{"compound": "LaInOTe", "space_group": "R3m", "method": "GGA-PBEsol", "average volume per atom [Å³ per atom]": 25.5}
{"compound": "TmNiBi", "space_group": "F-43m", "method": "GGA-PBEsol", "average volume per atom [Å³ per atom]": 21.8}
{"compound": "orthorhombic strontium titanium oxide", "space_group": "Imma", "system": "uniaxially strained by -1.5% along [100]", "method": "RPBE", "E_strain [meV/atom]": 2.448, "applied uniaxial stress (σ > 0 for tension) [GPa]": -4.134}
{"compound": "cubic Mn4P", "space_group": "Pm-3m", "method": "GGA-PBE", "remark": "not the ground state; without LO-TO splitting", "highest phonon wavenumber at q = 0 (without LO–TO splitting) [cm⁻¹]": 549}
{"compound": "orthorhombic LuSc2N3", "space_group": "Immm", "system": "uniaxially strained by +1.6% along [001]", "method": "GGA-PBE", "E_strain [meV/atom]": 3.278, "applied uniaxial stress (σ > 0 for tension) [GPa]": 5.477}
{"compound": "rhombohedral ordered Sn0.125Ge0.875", "space_group": "R3m", "method": "GGA-PBEsol", "calculated bandgap energy [eV]": 0.00, "experimental value": "Sn0.125Ge0.875 (alloy, Fd-3m): band gap 0.44 eV (film, 295 K, micro-photoluminescence peak of the direct band-edge emission)"}
{"compound": "hexagonal titanium monocarbide", "space_group": "P6_3/mmc", "system": "+2% biaxial strain in (10-10), no Poisson relaxation", "method": "GGA-PBEsol", "mean nearest-neighbor separation [Å]": 2.086, "d_min(C–first shell) [Å]": 2.086, "largest C–ligand distance in the first coordination shell [Å]": 2.168}
{"compound": "trigonal ScInGa2O6", "space_group": "P-3m1", "method": "r²SCAN", "calculated minimum direct energy gap [eV]": 2.976}